{"compound": "Ni4TbY", "space_group": "F-43m, no. 216", "system": "(001)-plane biaxial strain: -2%", "method": "PBEsol", "cell volume per atom [Å³ per atom]": 14}
{"compound": "MgPb5S4Se2", "space_group": "Amm2, no. 38", "method": "LDA", "cell volume per atom [Å³ per atom]": 25}
{"compound": "AlN2Y", "space_group": "P4/mmm, no. 123", "method": "r2SCAN", "cell volume per atom [Å³ per atom]": 12}
{"compound": "Mg6O7Zn", "space_group": "R-3m, no. 166", "method": "r2SCAN", "cell volume per atom [Å³ per atom]": 9}
{"compound": "C2NiY", "space_group": "Amm2, no. 38", "method": "MACE-MPA-0 (machine-learned potential)", "cell volume per atom [Å³ per atom]": 12}
{"compound": "CoRh", "space_group": "R-3m, no. 166", "method": "MACE-MPA-0 (machine-learned potential)", "cell volume per atom [Å³ per atom]": 13}
{"compound": "AsNa3Se3", "space_group": "P2_13, no. 198", "system": "(001)-plane biaxial strain: -1.2%", "method": "PET-MAD-S 1.6 (machine-learned potential)", "cell volume per atom [Å³ per atom]": 25}
{"compound": "rutile iridium(IV) oxide", "method": "r2SCAN", "cell volume per atom [Å³ per atom]": 11, "measured": "volume 10.68 Å³/atom (diffraction)"}